Calculated properties

ZrTiO4 [R-3m] by LDA -> mean atomic volume 9.8 Å3/atom
InGaTe3 [R3c] by PBE -> mean atomic volume 31.2 Å3/atom
NiCu2Al2 [R3m] by SevenNet-l3i5 (machine-learned potential) -> mean atomic volume 12.8 Å3/atom
CaHfAg2Sn4 [P4/mmm], -0.5% axial strain in the [110] direction by PBEsol -> mean atomic volume 21.9 Å3/atom
In2NAs [R3m] by PBE -> mean atomic volume 22.3 Å3/atom
Al2AsPO8 [I-4], -1.2% biaxial strain parallel to (001) by PBEsol -> mean atomic volume 15.8 Å3/atom
GaAl3O6 [R3] by PBEsol+D3(BJ) -> mean atomic volume 8.8 Å3/atom
InAl2PAs2 [Imm2], -2.4% biaxial strain in the (010) plane by PBE -> mean atomic volume 23.6 Å3/atom
zinc-blende gallium phosphide by r2SCAN -> mean atomic volume 20.2 Å3/atom [experimental value: volume = 20.24 Å³/atom (diffraction)]
Cu3TeS3Cl [R3m] by r2SCAN -> mean atomic volume 20.1 Å3/atom [experimental value: volume = 20.34 Å³/atom (293 K, diffraction)]
Ba3CaH8 [Pm-3m] by PET-MAD-S 1.6+D3(BJ) (machine-learned potential) -> mean atomic volume 18.4 Å3/atom
Ca4Fe9O17 [C2] by PBE+U -> mean atomic volume 12.2 Å3/atom